Compound	Symmetry	Case	expt.	Theory	Result
Rb2Te2	I4/mmm	-	-	r2SCAN+rVV10	ρ 4.46 g/cm^3; formation energy ΔE_cp relative to the most competing phases 46 meV/atom; atomisation energy per atom 2.65 eV/atom
ordered AgTe₀.₅SeS₀.₅	P2₁/c, no. 14	-	-	HSEsol	magnetic moment per atom 0.0 μ_B/atom
SnP₂Se₆	R3, no. 146	-	-	optB86b-vdW	calculated E_g (direct) 0.59 eV
YNa₅O₄	P2₁2₁2, no. 18	-	-	r²SCAN	ρ 2.96 g/cm^3; formation energy ΔE_cp relative to the most competing phases 105 meV/atom; atomisation energy per atom 4.02 eV/atom
BeZr₅Sb₃	P6₃/mcm, no. 193	-	-	r²SCAN	calculated energy band gap 0.0 eV
Sr3CrO5	Pmmm	-	-	r2SCAN+U	ρ 5.24 g/cm^3; formation energy ΔE_cp relative to the most competing phases 9 meV/atom; total DOS at the Fermi energy 0.14 per eV per atom
Ba(OH)2	I4mm	-	Ba(OH)2 (rhombic): density = 4.5 g/cm³ (293 K)	r2SCAN+rVV10	ρ 4.21 g/cm^3; formation energy ΔE_cp relative to the most competing phases 93 meV/atom; atomisation energy per atom 4.41 eV/atom
ZnBeSe2	C222	-	-	r2SCANh	formation energy -0.9 eV/atom
BeB₂N₂	P3m1, no. 156	-	-	HSE06	calculated E_g (direct) 4.51 eV; ρ 3.05 g/cm^3
Ag₂CO₃	C2/c, no. 15	-	Ag2CO3 (monoclinic, P21/m): band gap = 2.5 eV	PBE+D3	calculated energy band gap 0.6 eV
chalcopyrite-type LiPN₂	-	-	-	PBE	magnetic moment per atom 0.0 μ_B/atom
RuMnO₃	P1̄, no. 2	-	-	r2SCAN+rVV10	magnetic moment per atom 0.0 μ_B/atom
CuBaTeF	P4/nmm, no. 129	-	band gap = 2.3 eV (298 K, bulk sample)	r2SCAN+rVV10	calculated E_g (direct) 1.17 eV
FeK₂F₅	C2/m, no. 12	-	-	a test of r2SCAN+U's magnetic order (no splitting calculated)	mean AM spin splitting at the HSE06 level 0.000 eV
LaN₂	I4/mmm, no. 139	-	-	PBE	magnetic moment per atom 0.0 μ_B/atom
Fe4Co8GaGe3	Pm-3m	-	-	r²SCAN	ρ 8.85 g/cm^3; formation energy ΔE_cp relative to the most competing phases -3 meV/atom; atomisation energy per atom 4.66 eV/atom; total DOS at the Fermi energy 0.17 per eV per atom
ReTh₃Si₄Cl	P3̄m1, no. 164	-	-	r2SCAN+rVV10	ρ 8.50 g/cm^3; formation energy ΔE_cp relative to the most competing phases 107 meV/atom; atomisation energy per atom 6.16 eV/atom; total DOS at the Fermi energy 0.67 per eV per atom
GeO₂	I4₁/amd, no. 141	ISPIN = 1	GeO2 (tetragonal, P42/mnm): density = 6.239 g/cm³ (298 K)	r2SCAN+U	ρ 5.60 g/cm^3
cubic Na₃PSe₄	I4̄3m, no. 217	-	-	HSE06	calculated energy band gap 2.1 eV
Ta8HgSe	P4/nmm	no spin	-	r2SCAN+rVV10	calculated energy band gap 0.0 eV
CsAsO₃	C222₁, no. 20	-	-	PET-MAD, harmonic (on a structure that the potential relaxed and DFT didn't)	minimum optical mode frequency at Γ from a machine-learning force field (MLFF, imaginary modes negative) 19 cm-1; MLIP highest zone-center phonon frequency without the non-analytical correction 933 cm-1; minimum phonon frequency over cell-doubling q-points with a machine-learned interatomic potential (negative values denote imaginary frequencies) -20 cm-1; imaginary soft-mode frequency from an ML potential (most negative value, 0 if none) -20 cm-1; MLIP maximum phonon frequency 963 cm-1
Hg₃Tl₂Se₄	C2/c, no. 15	-	volume = 27.26 Å³/atom (293 K, diffraction)	r²SCAN	volume 30 A^3/atom
Zr₃Sc₂Sb₃	P6₃/mcm, no. 193	-	-	r²SCAN	magnetic moment per atom 0.2 μ_B/atom
CuRbF₂	Pa3̄, no. 205	ISPIN = 1	-	r²SCAN	formation energy -2.0 eV/atom